* Al2Ga2PSb3 (Amm2): PET-OMAD-S (machine-learned potential) modulus of rigidity (Hill average) 28.65 GPa, polycrystalline Young's modulus (Hill) 73.39 GPa, maximum zone-centre phonon frequency ω_max of the modelled cell 347.5 cm^-1, enthalpy of mixing ΔH_mix from the Amm2 end members Ga4PSb3 and Al4PSb3 5.690 meV atom⁻¹, Poisson's ratio from the Hill-averaged bulk and shear moduli 0.281, Vickers hardness H_V from an empirical formula 4.327 GPa
* Janus SnSSe, nanosheet, 3 layers: PBE+D3(BJ) (remark: doubtful) electron affinity (EA) 5.72 eV
* BeGeAs2 (R3m), (11-20)-oriented surface, 3.8 Å film: RPBE E_vac − E_VBM 5.24 eV
* MoReS2Se2 (Cm), nanosheet, 1 layer: PBE+D3(BJ) average DOS within approximately ±0.2 eV of the Fermi level 0.475 states/eV per atom
* InAl4P3As2 (R3m), (11-20)-oriented surface, 8.0 Å film: DFT (PBE) mean distance to the closest neighbouring atom 2.393 Å, geometric slab thickness excluding atomic radii 6.849 Å, closest atom–atom distance 2.331 Å
* Ni2GeSi (P2_1/m), (010)-oriented surface, 6.7 Å film: DFT-LDA (remark: doubtful: it includes the strain energy of another functional's geometry) surface energy per unit area 2.17 J/m2
* wulfenite (PbMoO4) (I4_1/a), point defect W_Mo, 1 in 4: DFT (PBEsol) energy of substitution -0.58 eV
* LiAlO2 (P41212), (001) surface, 7.9 Å film: DFT (PBE) calculated E_g 3.75 eV
* CdHg2S3 (P3m1), (11-20) surface, 8.5 Å film: DFT (PBE) electron affinity (EA) 4.74 eV
* corundum-type In2O3 (R-3c), point defect N_O, 8.33% N: r2SCAN+D4 net spin magnetic moment per cell 1 μB, largest on-site spin moment 0.569 μB
* TaS2, nanosheet: DFT (PBEsol) vacuum work function 5.13 eV
* PtSeTe (P3m1), neutral point defect Pt_Se, 27-atom cell: DFT (PBEsol) average DOS within approximately ±0.4 eV of the Fermi level 0.312 states/eV per atom
* CaPd2Si2 (I4/mmm): DFT (PBE) average DOS within approximately ±0.4 eV of the Fermi level 0.507 states/eV per atom
* orthorhombic NiGe, (001)-oriented surface, 5.8 Å film: DFT (PBEsol) vacuum work function 4.43 eV
* In3Al3N4P2 (P3m1): MACE-MPA-0 (machine-learned potential) formation energy from the elements -0.35 eV per atom
* BeCd2ZnSe4 (Pm): PET-OMAD-S (machine-learned potential) average volume per atom 23.6 Å^3/atom
* Si3Ge (Imm2), (010)-oriented surface, 19.3 Å film, hydrogen-capped: DFT-LDA E_vac − E_VBM 4.47 eV
* ScSn3 (P6_3/mmc): DFT (PBEsol) average volume per atom 23.8 Å^3/atom
* Li2Ag2Cl3Br (R3m), (11-20)-oriented surface, 9.5 Å film: HSE06+D3(BJ) calculated E_g^dir 3.760 eV
* La3PTe2 (I4/mmm), (110)-oriented surface, 9.5 Å film: DFT (PBEsol) vacuum work function 3.01 eV
* Bi2Br5Cl, nanosheet: optB88-vdW (remark: doubtful: it includes the strain energy of another functional's geometry) ΔE_mix vs. isostructural 2D BiBr3 and 2D BiCl3 1.473 meV atom⁻¹
* face-centered cubic Co: DFT (PBE) net magnetization 1.66 μB/atom [experiment: saturation moment per atom 1.75 μB (fcc, 0 K)]
* theta-CuGa2 (P4/mmm), (001)-oriented surface, 5.8 Å film: DFT-LDA average DOS within approximately ±0.2 eV of the Fermi level 0.478 states/eV per atom
* CdGeN2 (P3m1), (11-20)-oriented surface, 4.9 Å film: PET-OMAD-S (machine-learned potential) surface energy per unit area 0.89 J/m2
* Li2CrF6 (P42/mnm): DFT (PBEsol) average volume per atom 10.3 Å^3/atom [experiment: Li2CrF6 (P21/c): volume 10.38 Å³/atom (diffraction)]
* KNa2AuO2 (Pnnm), neutral point defect V_O, 24-atom cell: DFT (PBE) mean radial shift ⟨Δr⟩ of the defect's first neighbours (negative if inward) -0.045 Å, max. displacement of host atoms 0.360 Å
* SnSiGe2 (R3m), (11-20)-oriented surface, 6.2 Å film, hydrogen-capped: PET-OMat-S (machine-learned potential) E_surf with the bulk solid and H2 molecules as reference states 0.164 J/m2
* WMoTe4 (P-6m2), point defect Bi_Te (next to 3 W), 1 in 16: DFT (PBE) (remark: doubtful: it includes the strain energy of another functional's geometry) energy of substitution 1.65 eV
* rock-salt LiCl (Fm-3m), (001)-oriented surface, 15.4 Å film: DFT (PBEsol) surface energy per unit area 0.17 J/m2
* TiS2 (I4_1/amd), neutral point defect V_Ti, 24-atom cell, S-rich: rSCAN (remark: doubtful: it includes the strain energy of another functional's geometry) energy of formation 3.62 eV
* NiCu2 (Immm), (110)-oriented surface, 10.2 Å film: DFT (PBEsol) mean distance to the closest neighbouring atom 2.459 Å, geometric slab thickness excluding atomic radii 8.183 Å, closest atom–atom distance 2.419 Å
* Mg2Zn3S5 (Cm), neutral point defect Mg_Zn (site 3 of 3), 30-atom cell, from the pure elements: DFT-LDA (remark: doubtful: it includes the strain energy of another functional's geometry) energy of formation -1.31 eV